When WMoSe2S2 (space group P-6m2, No. 187) is calculated with HSE06, the theoretical energy gap is 0.93 eV. Experiment gives WMoSe2S2 (alloy, P63/mmc) an optical gap of 1.74 eV (nanostructure, UV-Vis absorbance).

We ran HSE06 on PbAl6P6Se2S24 (space group P1, No. 1) and found that its theoretical energy gap is 2.21 eV.